With optB88-vdW, we obtain for CoFeSc3Mg (I4/mmm) (remark: doubtful: it includes the strain energy of another functional's geometry) an enthalpy of formation of -0.27 eV atom⁻¹.
Calculations on GeSb2Se4 (R-3m) (-0.75% uniaxial strain along [0001]) with SCAN yield a calculated E_gap of 0.21 eV.
With rVV10, we obtain for ordered Ta0.75Nb0.25Se2 (R-3m) a mean density of states in a window of roughly ±0.4 eV centred on E_F of 0.535 states/eV per atom, a G_VRH of 19.68 GPa, a Young's modulus (Voigt–Reuss–Hill average) of 50.73 GPa, a C11 of 113.8 GPa, a C12 of 21.82 GPa and a C13 of 14.63 GPa.
Calculations on ordered Sn0.125Si0.875 (P-4m2) (+0.5% biaxial strain in the (001) plane) with HSE12s yield a calculated E_gap of 0.77 eV.
With GGA-PBEsol, we obtain for NbAlCa2O6 (I4/m) (remark: doubtful) an orientationally averaged effective hole mass (harmonic average) of 1.884 m₀.
With WC, we obtain for RuBaSb (P4/nmm) a calculated E_gap of 0.00 eV.
Calculations on PbB2HfSe6 (R-3) with GGA-PBEsol yield an orientationally averaged effective hole mass (harmonic average) of 0.479 m₀, a G_VRH of 19.74 GPa, a Young's modulus (Voigt–Reuss–Hill average) of 52.37 GPa, a C11 of 103.1 GPa and a C12 of 46.82 GPa.
Calculations on PbSnIn2 (I-4m2) with r²SCAN (remark: doubtful) yield an average Fermi velocity of 10.05 10⁵ m/s.
Calculations on V2SnBaO8 (P-3m1) with HISS+SOC yield a volume per atom of 16.1 Å^3/atom.
With r²SCAN, we obtain for AlIn2NSb2 (P3m1) (at 6 GPa) a length of lattice vector a of 4.023 Å, a cell length c of 10.17 Å, a crystallographic density D_x of 5.987 g/cm³, an avg. NN distance r_NN of 2.330 Å, a smallest first-neighbour distance of nitrogen of 1.840 Å and a longest center-to-vertex distance in the N coordination polyhedron of 1.840 Å.
Calculations on BeS (P42/mnm) (+1% uniaxial strain along [001], other dimensions held) with r²SCAN yield an elastic strain energy of 0.859 meV/atom and a uniaxial stress (tension positive) of 1.942 GPa.
Calculations on InSrRb2 (P4/mmm) with r²SCAN (remark: doubtful) yield a mean density of states in a window of roughly ±0.2 eV centred on E_F of 1.213 states/eV per atom and an average Fermi velocity of 2.643 10⁵ m/s.
With EAM (force field), we obtain for Ta7Zr (P4/mmm) a C44 of 78.07 GPa, a Poisson's ratio from the Hill-averaged bulk and shear moduli of 0.342, a longitudinal sound speed in the polycrystalline material of 4.226 km s⁻¹, a polycrystalline transverse sound velocity of 2.073 km s⁻¹ and an elastic Debye temperature θ_D of 261.9 K.
With HISS, we obtain for Zn4SSe2Te (Pmm2) a calculated E_gap of 2.48 eV.
With GFN1-xTB (tight binding), we obtain for skippenite (Bi2Se2Te) a volume per atom of 27.3 Å^3/atom. As measured, Bi2Se2Te (R-3m) has a volume of 29.43 Å³/atom (diffraction).
Calculations on Cu2WNbTa2 (Cmmm) with HSE yield a minimum optical phonon frequency ω_min at the Γ point (imaginary modes negative) of 62.03 cm-1.
Calculations on LiCuGa2Se4 (I-4) with r²SCAN yield a static dielectric constant κ of 9.6.
With PBEsol+DMFT, we obtain for infinite-layer CuCaO2 (+2% uniaxial strain along [100]) a maximum long-time d-shell magnetic moment in the paramagnetic phase of 0.243 μ_B, a highest instantaneous on-site magnetic moment of the d electrons of 0.793 μ_B and a mass enhancement factor of 2.106.
With GGA-PBEsol, we obtain for MoTaC2 (R3m) a volume per atom of 10.6 Å^3/atom.
Calculations on ordered SnS1.5Te0.5 (P-3m1) with rev-vdW-DF2 yield a volume per atom of 26.0 Å^3/atom.
With LDA, we obtain for BeSe (beryllium selenide) (P4/nmm) (+1% uniaxial strain along [100], other dimensions held) (remark: without LO-TO splitting) a highest Γ-point phonon frequency of 616 cm-1. Experiment gives BeSe (F-43m) a highest zone-centre phonon of 501 cm⁻¹ (film, Raman scattering).
Calculations on RhCuMo2 (Pmm2) with PET-OMat-S (machine-learned potential) yield a minimum optical phonon frequency ω_min at the Γ point (imaginary modes negative) of 92.04 cm-1.
With r²SCAN, we obtain for WVB4 (Immm) a bulk modulus of 320 GPa.
With r²SCAN, we obtain for AlGa2Sb3 (I-4m2) (+1.2% uniaxial strain along [100]) a volume per atom of 29.3 Å^3/atom.
With HSE, we obtain for ordered Pt2Ge0.5Si0.5 (P4mm) a calculated E_gap of 0.00 eV.
With r²SCAN, we obtain for Ti2ZrW3N6 (P4/mmm) (on the lattice of Hf3ZrTi2N6) an avg. NN distance r_NN of 2.156 Å and a mean distance d_avg of the 6 nearest atoms from the W site of 2.234 Å.
With GGA-PBEsol, we obtain for Al2GaZnAg (I4mm) a minimum optical phonon frequency ω_min at the Γ point (imaginary modes negative) of 58.40 cm-1.
With PET-MAD-S 1.6 (machine-learned potential), we obtain for Y4CSeS2 (P2/m) (remark: without LO-TO splitting) a highest Γ-point phonon frequency of 413 cm-1.
With WC, we obtain for La2O3 (lanthana) (R-3) (remark: doubtful: it includes the strain energy of another functional's geometry) a total energy with respect to the P-3m1 structure of 100.1 meV/atom.
With r²SCAN, we obtain for Al3ZnMg3Ge2 (P-62m) a room-temperature resistivity of 23.7 μΩ·cm.
With Stillinger-Weber (force field), we obtain for ZnTe (P63mc) a volume per atom of 28.4 Å^3/atom. In experiments on ZnTe (F-43m), the volume is 28.22 Å³/atom (diffraction).
Calculations on InMnAgTe3 (P1) (+1.5% biaxial strain in the (100) plane) with HSE yield a calculated E_gap of 1.24 eV.